Simulation summary

purple plague (AuAl2) (Fm-3m), uniaxial strain ∥ [110]: +2% by MACE-MPA-0 (machine-learned potential) → volume 18.7 Å³ per atom [experiment: unstrained AuAl2 (Fm-3m): volume 18.00 Å³/atom (diffraction)]
3R-tungsten disulfide, [1-100], [11-20] shear strain component = +3% by GFN1-xTB (tight binding) → hole mass (harmonic mean over directions) 0.603 m_e, energy relative to the unstrained cell 3.998 meV/atom, shear stress 2.518 GPa [experiment: WS2 (single-layer 2H, P63/mmc): hole mass 0.45 m_e (monolayer, doped, 85 K, ARPES)]
HfRh5 (Cmmm), -1% biaxial strain in the (001) plane by HSE12s → computed band gap 0.00 eV
Au1 La3 N3 (P4/mmm) by MACE-MPA-0 (machine-learned potential) → shear modulus (Hill average) 49.67 GPa, Young's modulus (Hill average) 127.0 GPa, elastic constant C11 157.4 GPa, elastic constant C12 50.10 GPa, elastic constant C13 65.35 GPa, elastic constant C33 192.3 GPa
Mg2NiGaO6 (R3) by r²SCAN → lattice constant a 5.019 Å, lattice constant c 13.12 Å, density 4.751 g/cm³, mean distance to the nearest neighbour 1.906 Å, shortest distance from O to its first shell of neighbours 1.860 Å, longest distance from O to its first shell of neighbours 2.112 Å
Ba1 Ca3 S4 (Cmmm) by TPSS → volume 25.7 Å³ per atom
Al2 Co3 Cu1 (P4/mmm) by BLYP (remark: doubtful: it includes the strain energy of another functional's geometry) → formation energy -0.25 eV per atom
Zr4InGa (C2/m) by r²SCAN (remark: doubtful: the average over energy may be far from the value at the Fermi level itself, and can even change the other way) → density of states within about 0.2 eV of the Fermi level 0.634 states/eV per atom
In1 Mo1 N2 (Pmm2) by r²SCAN → density 6.929 g/cm³, mean distance to the nearest neighbour 2.176 Å, lattice constant a 2.741 Å, lattice constant b 2.961 Å, lattice constant c 7.051 Å, mean distance from the In site to its 6 nearest neighbours 2.571 Å
Re2 Se5 Te3 W2 (P3m1) by rev-vdW-DF2 → net magnetic moment 0.04 μB per atom
Mg2 N1 Sc1 (R-3m), constrained to the Mg2InN lattice by BEEF-vdW → bulk modulus 64 GPa
Al6 Co1 Ir1 Ni4 (I4mm) by LDA → density of states within about 0.4 eV of the Fermi level 0.489 states/eV per atom
Al3 Pd5 (Cmmm) by EAM (force field) (remark: doubtful: it relaxed to a cell whose proportions differ from the given one's by over 8%) → shear modulus (Hill average) 40.63 GPa, Young's modulus (Hill average) 110.8 GPa, Poisson's ratio (Hill average) 0.364, longitudinal speed of sound in a polycrystal 4.799 km/s, transverse speed of sound in a polycrystal 2.218 km/s, elastic Debye temperature 298.9 K
Cd1 Ni3 (I4/mmm) by r²SCAN → density 9.482 g/cm³, mean distance to the nearest neighbour 2.602 Å, lattice constant a 3.733 Å, lattice constant c 7.249 Å, mean distance from the Cd site to its 12 nearest neighbours 2.614 Å
Al1 Hf2 Nb1 O8 (I-4m2), biaxial ε∥ = -0.8%, (001) plane by r²SCAN → onset of strong absorption (10 per μm) 4.444 eV, reflectance at 589 nm 13.41 %, refractive index at 589 nm 2.155, extinction coefficient at 589 nm 0.000, refractive index at 193 nm 2.680, extinction coefficient at 193 nm 0.733
Hg2SSe (Pmmn), on the lattice of Cd2SSe by LDA (remark: doubtful) → density of states within about 0.2 eV of the Fermi level 0.484 states/eV per atom
Y2SbO2 (I4/mmm) by SevenNet-l3i5 (machine-learned potential) (remark: without LO-TO splitting) → highest zone-center phonon frequency 506 cm⁻¹
Al2 Mg1 O6 Pb1 (P-3m1) by SevenNet-l3i5 (machine-learned potential) (remark: doubtful: it includes the strain energy of another functional's geometry) → formation energy -2.12 eV per atom
SnCd6S3Se4 (R3m) by PET-OMAD-S (machine-learned potential) → elastic constant C44 34.46 GPa, Poisson's ratio (Hill average) 0.316, longitudinal speed of sound in a polycrystal 4.051 km/s, transverse speed of sound in a polycrystal 2.100 km/s, elastic Debye temperature 250.8 K
Bi2 Ge1 Te4 (R-3m) by GFN1-xTB (tight binding) → volume 28.2 Å³ per atom [experiment: volume 29.61 Å³/atom (diffraction)]
Ni4 U1 Zn1 (F-43m) by GGA-PBEsol → volume 12.9 Å³ per atom
KLiCdSe2 (C2/m) by r2SCAN+rVV10 → formation energy -1.16 eV per atom
Fe3CoPdMn (P3m1), at 5 GPa by r²SCAN → volume 12.4 Å³ per atom
Al4 Rh2 Ru1 (R3m), +2% biaxial strain in (0001), no Poisson relaxation by HISS (remark: doubtful: the average over energy may be far from the value at the Fermi level itself, and can even change the other way) → density of states within about 0.2 eV of the Fermi level 0.461 states/eV per atom
C3 Si1 W8 (R-3m) by r2SCAN+rVV10 → formation energy 0.35 eV per atom
Co3 Cu1 Mg2 (P3m1), at 4.5 GPa by GGA-PBEsol → density of states within about 0.2 eV of the Fermi level 0.874 states/eV per atom, spin polarisation near the Fermi level -57.97 %, largest spin moment on one atom 1.532 μB
As1 Co1 Ni1 (P4/nmm) by HSE (remark: doubtful: it includes the strain energy of another functional's geometry) → formation energy -0.11 eV per atom
Fe4Si3Ge3 (C222) by HSE → computed smallest direct gap 0.793 eV
Bi1 Fe1 O6 Sr1 Zr1 (R3) by HSE (remark: not the ground state) → bulk modulus 123 GPa
Sr2RhCdN (P4/mmm), on the lattice of Sr2RhZnN by HSE → computed band gap 0.00 eV
Ag1 Co1 Cu2 (Pmm2) by HSE03 → computed band gap 0.00 eV
TiPtTe4 (P-3m1) by r2SCAN+rVV10 → density of states within about 0.4 eV of the Fermi level 0.501 states/eV per atom